Simulation summary

[r2SCAN] W2MoSiC4 in P3m1, P3m1 order with 20% unlike pairs: a = 3.128 Å, unit-cell edge length c = 11.44 Å, crystal density = 9.244 g/cc, mean nearest-neighbor separation = 1.962 Å
[r2SCAN+rVV10] NbSn3S2Se6 in P2/m, #10, -1% [001] uniaxial strain: a = 6.132 Å, length of lattice vector b = 3.705 Å, unit-cell edge length c = 13.14 Å, crystal density = 5.489 g/cc, mean nearest-neighbor separation = 2.605 Å, min. S–1NN distance = 2.575 Å
[PET-MAD-S 1.6 (machine-learned potential)] Cd2HgS2Se in Imm2, #44: ΔHf = -0.6 eV atom⁻¹
[HSE06] Zr4MoGa in P4/mcc, #124: c33 = 175.8 GPa, c44 = 49.48 GPa, Poisson's ratio (Hill) = 0.358, aggregate compressional wave velocity VP = 4.893 km/s, polycrystalline shear wave velocity = 2.299 km/s, Debye temperature from elastic constants = 281.3 K
[PBEsol] KCoF3 in P4/mmm, +1.5% uniaxial strain along [001]: V/N = 13 Å3/atom [measured: unstrained KCoF3 (Pm-3m): volume 13.49 Å³/atom (diffraction)]
[PBEsol] Sr2PdAg in P4/mmm, #123: V/N = 27 Å3/atom
[PBEsol] ordered Ba0.5Sr0.5HfO3 in R3m, #160 (remark: doubtful): harmonic mean of the directional hole effective masses = 1.267 m0
[PET-MAD-S 1.6 (machine-learned potential)] ordered ScP0.2As0.8 in Immm, #71: Voigt–Reuss–Hill shear modulus = 61.68 GPa, Hill Young's modulus EH = 151.2 GPa, Poisson's ratio (Hill) = 0.226, aggregate compressional wave velocity VP = 6.184 km/s, polycrystalline shear wave velocity = 3.681 km/s, Debye temperature from elastic constants = 445.1 K
[MACE-MPA-0 (machine-learned potential)] Cu3CdHfO6 in R3m, #160: V/N = 13 Å3/atom
[r2SCAN] Cd5Ir6Al in Immm, #71: V/N = 16 Å3/atom
[EAM (force field)] W2Co3Ni3 in R32, #155: V/N = 13 Å3/atom
[PBEsol+DMFT] ZrIrCo in Imma, #74: maximum PM-phase persistent d-shell moment = 0.318 μ_B, largest instantaneous d-electron local moment = 1.514 μ_B, quasiparticle mass enhancement 1/Z = 1.304
[BEEF-vdW] Rh2Co in C2/m: net spin moment = 1.0 μB per atom
[optB88-vdW] A15 Mo3Si in Pm-3n, -4.5% uniaxial strain along [001]: calculated Eg = 0.0 eV [measured: unstrained Mo3Si (Pm-3n): band gap 0 eV (a metal, no gap)]
[r2SCAN+rVV10] Ba3Ta2CrO9 in P-3m1, #164, -2% [0001] uniaxial strain: V/N = 13 Å3/atom
[r2SCAN] RuCo6Ag3 in P3m1, #156, under uniaxial strain of +3.6% in the [1-100] direction, other dimensions fixed: N(E) within ~0.2 eV of EF = 0.750 states/eV per atom, spin polarisation in the vicinity of the Fermi level = -42.10 %, maximum local spin moment = 1.960 μ_B